Calculated properties

At the PBEsol level, Bi<sub>3</sub>Hg<sub>4</sub>K [P4/mmm] (-4.5% equibiaxial strain in (001), other strain components zero) (remark: doubtful) shows a density of states within about 0.2 eV of the Fermi level of 0.409 states/eV per atom.
At the PBE0@PBE level, In2AsP [Pmc21] shows a calculated band gap of 1.39 eV.
At the PBEsol+U+D3(BJ) level, ZnSc<sub>2</sub>LaN [P4/mmm] (remark: without LO-TO splitting) shows a highest zone-center phonon frequency of 456 cm-1.
At the r²SCAN level, cubic perovskite strontium metasilicate ((001) in-plane biaxial strain of -1%) shows a volume of 9.7 Å³/atom. When unstrained SrSiO3 (C2/c) is measured, the volume is 14.87 Å³/atom (293 K, diffraction).
According to HSE06+D3, C<sub>2</sub>H<sub>5</sub>N<sub>3</sub>S<sub>3</sub> [Cc] has a calculated band gap of 2.53 eV.
At the HSE06+D3 level, CO2 [P42/mnm] shows an elastic constant C33 of 11.15 GPa, an elastic constant C44 of 6.39 GPa and a Poisson's ratio (Hill average) of 0.306. In experiments on CO2 (Pa-3), the Poisson's ratio is 0.26 (80 K).
At the HSE06 level, β-cristobalite SiO2 [I-42d] shows an elastic constant C33 of 91.68 GPa, an elastic constant C44 of 23.99 GPa, a Poisson's ratio (Hill average) of 0.060, a longitudinal speed of sound in a polycrystal of 5.661 km/s, a transverse speed of sound in a polycrystal of 3.874 km/s and an elastic Debye temperature of 505.3 K. When SiO2 (alpha-quartz, P3121) is measured, the Debye temperature is 572 K (single crystal, 298 K, from elastic constants). When SiO2 (amorphous) is measured, the Poisson's ratio is 0.17 (glass) and the transverse speed of sound is 3700 m/s, or 3.7 km/s. When SiO2 (quartz, P3121) is measured, the longitudinal speed of sound is 5.8 km/s.
At the MN15-L level, Li<sub>3</sub>Ag<sub>5</sub> [P4/mmm] (P = 3 GPa) (remark: doubtful: the run may have ended in a false, metastable or unconverged electronic or spin state) shows a density of states within about 0.2 eV of the Fermi level of 0.317 states/eV per atom.
According to r2SCAN+rVV10, PbCd<sub>3</sub>S<sub>2</sub>Te<sub>2</sub> [R3m] has a formation energy of -0.53 eV/atom.
According to HSE06, Ag<sub>2</sub>Mn<sub>3</sub>Ir [Pm] ((001) in-plane biaxial strain of -3%) has a density of states within about 0.2 eV of the Fermi level of 0.391 states/eV per atom, a spin polarisation near the Fermi level of -16.49 % and a largest spin moment on one atom of 4.515 μB.
At the PBEsol level, Al<sub>2</sub>Co<sub>2</sub>AuFeTi<sub>2</sub> [P-4m2] shows a net magnetic moment of 0.00 μB/atom.
According to mBEEF, UPAs [P4/nmm] (remark: doubtful) has a volume of 19.2 Å³/atom.